L12 titanium trialuminide (#221) (+0.5% biaxial strain in the (001) plane) was studied in EAM (force field), where its atomic volume equals 16.7 Å³ per atom.
Within PET-OMat-S+D3(BJ) (machine-learned potential), Al2InScN4 (#166) is found to have an atomic volume of 10.1 Å³ per atom.
Within PET-OMAD-S (machine-learned potential), AlIn3As2SbP (#8) is found to have a longitudinal wave speed c_L in a polycrystal of 4.201 km s⁻¹, a S-wave velocity of the polycrystalline material of 2.243 km s⁻¹ and a θ_D from the mean sound velocity of 247.0 K.
Within PET-MAD-S 1.6 (machine-learned potential), Y2AsTe (#166) (on the lattice of Sc2AsTe) is found to have a softest optical mode frequency at q = 0 (negative if unstable) of 153.6 1/cm.
ordered Hg0.8Mg0.2S (#166) was studied in N12, where its theoretical E_gap equals 0.00 eV.
Within SevenNet-l3i5 (machine-learned potential), Ti3Ge (#223) is found to have a Hill shear modulus of 50.20 GPa, an isotropic Young's modulus in the Voigt–Reuss–Hill (VRH) scheme of 134.0 GPa, an elastic constant C11 of 221.7 GPa, an elastic constant C12 of 91.96 GPa, an elastic constant C44 of 42.24 GPa and a ν_H of 0.335.
Within PET-OMAD-S (machine-learned potential), Al4Sr (#139) is found to have an atomic volume of 21.7 Å³ per atom.
Within DFT (r2SCAN), Zr2AuP (Amm2) is found to have an atomic volume of 18.9 Å³ per atom.
Within DFT (r2SCAN), ScNa2Cl5 (#123) (remark: doubtful) is found to have a conduction-band effective mass of 2.91 m_0.
Within DFT-LDA, ordered Sc0.5In0.5N (#160) is found to have a hole eff. mass (directional harmonic avg.) of 0.925 m_0.
Within hybrid DFT (HSE06), AuMoV2 (#129) (remark: doubtful: it includes the strain energy of another functional's geometry) is found to have an E_form of -0.08 eV/atom.
Within WC, Ga2AsPS6Se2 (#1) is found to have a hole eff. mass (directional harmonic avg.) of 0.843 m_0.
Within hybrid DFT (HSE06), germanium diselenide (GeSe2) (#152) is found to have a calculated density of 4.626 g/cc, a mean nearest-neighbor separation of 2.376 angstrom, an a-axis lattice constant of 6.215 angstrom, a lattice parameter c of 7.421 angstrom and a mean bond length at the Se site for 2-fold coordination of 2.381 angstrom. In the lab, GeSe2 (layered, α-GeS2 type, P21/c) shows a density of 4.39 g/cm³.
Within DFT (PBEsol), InAl2P2N (P3m1) is found to have an elastic constant C44 of 37.12 GPa, a ν_H of 0.299, a calculated Vickers hardness (empirical relation) of 6.747 GPa, a longitudinal wave speed c_L in a polycrystal of 6.529 km s⁻¹, a S-wave velocity of the polycrystalline material of 3.499 km s⁻¹ and a θ_D from the mean sound velocity of 439.4 K.
Within HSE12+SOC, ordered Cd0.25Zn0.75S (#115) (on the lattice of CdZn3Se4) is found to have a theoretical minimum direct band gap of 2.591 eV. Experimentally, Cd0.25Zn0.75S (alloy, P63mc) has a band gap of 3.2 eV (film, optical absorption).
Within vdW-DF3-opt2, Sr2ZrTiO6 (Pm) is found to have a theoretical minimum direct band gap of 3.871 eV.